DFT results

Q: What does PBE+U give for monoclinic GdWO4Cl (C2/m)?
A: The cell parameter a is 10.48 Å, the lattice parameter b is 7.454 Å, the lattice parameter c is 7.044 Å and the lattice angle β of the conventional cell is 107.7 degrees.
Measurements on it find a = 10.322 Å (single crystal, single-crystal X-ray diffraction, on the paper's own axes).

Task: estimate the DFT-PBE result for Ba2PbTiO6 (P4mm).
Answer: cell parameter a 5.851 Å, lattice parameter c 4.359 Å, density ρ 6.964 g/cm^3 and average nearest-neighbor distance ⟨dNN⟩ 2.153 Å

Q: What does DFT-r2SCAN give for monoclinic Ag5CuSn2 (Pm) (-1% uniaxial strain along [010])?
A: The cell parameter a is 7.922 Å, the lattice parameter b is 4.636 Å, the lattice parameter c is 7.935 Å, the density ρ is 9.656 g/cm^3, the average nearest-neighbor distance ⟨dNN⟩ is 2.864 Å and the smallest first-neighbour distance of copper is 2.812 Å.

Task: estimate the DFT (LDA) result for orthorhombic Hf2Ti7 (Amm2) (+1% uniaxial strain along [100]).
Answer: cell parameter a 2.877 Å, lattice parameter b 13.56 Å, lattice parameter c 7.878 Å, density ρ 7.475 g/cm^3, average nearest-neighbor distance ⟨dNN⟩ 2.652 Å and smallest first-neighbour distance of hafnium 2.594 Å

Q: What does DFT-PBE give for NbRu (P4/mmm)?
A: The cell parameter a is 3.060 Å, the lattice parameter c is 3.401 Å, the density ρ is 10.12 g/cm^3 and the average nearest-neighbor distance ⟨dNN⟩ is 2.752 Å.
As measured, NbRu (P4/mmm) has a = 3, c = 3.38 Å (diffraction).

Task: estimate the DFT-PBEsol result for tetragonal ZrOS (P4/nmm).
Answer: cell parameter a 3.569 Å, lattice parameter c 6.329 Å, density ρ 5.737 g/cm^3 and average nearest-neighbor distance ⟨dNN⟩ 2.357 Å
Experiment gives ZrOS (phase not stated) a density of 4.87 g/cm³.

Q: What does DFT-PBEsol give for hexagonal LuFe6Ge3Si3 (P-6m2) (+1.6% uniaxial strain along [0001])?
A: The cell parameter a is 4.920 Å, the lattice parameter c is 7.930 Å, the density ρ is 8.112 g/cm^3, the average nearest-neighbor distance ⟨dNN⟩ is 2.452 Å, the smallest first-neighbour distance of lutetium is 2.733 Å and the d_max from Lu to its first coordination shell is 3.141 Å.

Q: What does DFT (LDA) give for β-TaNO?
A: The cell parameter a is 4.929 Å, the lattice parameter b is 5.003 Å, the lattice parameter c is 5.151 Å, the density ρ is 11.20 g/cm^3, the average nearest-neighbor distance ⟨dNN⟩ is 2.014 Å and the lattice angle β of the conventional cell is 99.88 degrees.
In experiments on it, a = 4.967, b = 5.035, c = 5.183 Å (baddeleyite (monoclinic), 300 K, powder XRD, on the paper's own axes).

Task: estimate the DFT-PBE result for Mg2ZrTiS6 (R3) (-1% uniaxial strain along [11-20]).
Answer: cell parameter a 6.357 Å, lattice parameter c 17.52 Å, density ρ 3.110 g/cm^3, average nearest-neighbor distance ⟨dNN⟩ 2.471 Å, smallest first-neighbour distance of titanium 2.392 Å and d_max from Ti to its first coordination shell 2.515 Å

Q: What does DFT-PBEsol give for rhombohedral antimony (R-3m) (at 1 GPa)?
A: The cell parameter a is 4.307 Å, the lattice parameter c is 10.92 Å, the density ρ is 6.913 g/cm^3, the average nearest-neighbor distance ⟨dNN⟩ is 2.924 Å, the smallest first-neighbour distance of antimony is 2.924 Å and the d_max from Sb to its first coordination shell is 2.924 Å.
In the lab, Sb (A7, R-3m) at ambient pressure shows a = 4.308 Å (298 K, hexagonal axes). In the lab, Sb (trigonal, R-3m) at ambient pressure shows a density of 6.691 g/cm³ (single crystal, 298 K).

Task: estimate the PBE+D3(BJ) result for 2H-tungsten diselenide (+2.4% biaxial strain in the (0001) plane).
Answer: cell parameter a 3.359 Å, lattice parameter c 12.68 Å, density ρ 9.162 g/cm^3, average nearest-neighbor distance ⟨dNN⟩ 2.551 Å, smallest first-neighbour distance of tungsten 2.551 Å and d_max from W to its first coordination shell 2.551 Å
Measurements on unstrained WSe2 (hexagonal, P63/mmc) find a = 3.29, c = 12.95 Å and a density of 9 g/cm³.

Q: What does DFT-PBEsol give for 2H-cuprous aluminate?
A: The cell parameter a is 2.851 Å, the lattice parameter c is 11.29 Å, the density ρ is 5.124 g/cm^3, the average nearest-neighbor distance ⟨dNN⟩ is 1.869 Å, the smallest first-neighbour distance of oxygen is 1.856 Å and the d_max from O to its first coordination shell is 1.908 Å.
When it is measured, a = 2.858, c = 11.293 Å (diffraction). When CuAlO2 (rhombohedral, R-3m) is measured, the density is 5.104 g/cm³ (X-ray).

Q: What does DFT-PBE give for trigonal AuNbCSn (P3m1) (at 0.5 GPa)?
A: The cell parameter a is 3.637 Å, the lattice parameter c is 6.913 Å, the density ρ is 8.820 g/cm^3 and the average nearest-neighbor distance ⟨dNN⟩ is 2.185 Å.

Task: estimate the DFT-r2SCAN result for tetragonal ThSbTe (P4/nmm).
Answer: cell parameter a 4.451 Å, lattice parameter c 9.172 Å, density ρ 8.799 g/cm^3, average nearest-neighbor distance ⟨dNN⟩ 3.242 Å, smallest first-neighbour distance of tellurium 3.299 Å and d_max from Te to its first coordination shell 3.367 Å

Q: What does DFT-PBE give for Sm9Co5Si8 (Immm)?
A: The cell parameter a is 4.157 Å, the lattice parameter b is 9.162 Å and the lattice parameter c is 22.89 Å.

Q: What does DFT-PBE give for rhombohedral CrMoC2 (R-3m) (at 9 GPa)?
A: The cell parameter a is 3.006 Å, the lattice parameter c is 14.32 Å, the density ρ is 7.646 g/cm^3, the average nearest-neighbor distance ⟨dNN⟩ is 2.084 Å and the average Cr-site bond length (6 nearest neighbors) is 2.061 Å.